With r²SCAN, we obtain for CdBe3Se4 (P-43m) a theoretical min. direct gap of 3.21 eV.
Calculations on magnesium thioaluminate (MgAl<sub>2</sub>S<sub>4</sub>) (Imma, No. 74) with HSE yield a theoretical min. direct gap of 4.18 eV. When MgAl2S4 (Pnma) is measured, the optical gap is 4.33 eV (at 13 K, by optical absorption, on a single crystal).
Calculations on MgPtO<sub>2</sub> (C2/m, No. 12) with HSE yield a theoretical min. direct gap of 3.05 eV and a crystal density of 9.52 g/cm3.
Calculations on Y<sub>2</sub>Sc<sub>2</sub>Te<sub>3</sub>Se<sub>2</sub>S<sub>2</sub> (P-1, No. 2) with HSE yield a theoretical min. direct gap of 0.78 eV.
Calculations on barium metavanadate (BaV<sub>2</sub>O<sub>6</sub>) (C2/m, No. 12) with HSE yield a theoretical min. direct gap of 4.51 eV and a theoretical fundamental gap including spin–orbit effects of 4.46 eV.
Calculations on MgMo<sub>5</sub>O<sub>8</sub> (P2<sub>1</sub>/c, No. 14) with HSE yield a theoretical min. direct gap of 0.69 eV.
Calculations on LiGaGe<sub>6</sub> (P6<sub>1</sub>, No. 169) with HSE yield a theoretical min. direct gap of 1.41 eV.
With HSE, we obtain for Li2Ca11Si4S14 (P-3m1) a theoretical min. direct gap of 1.63 eV.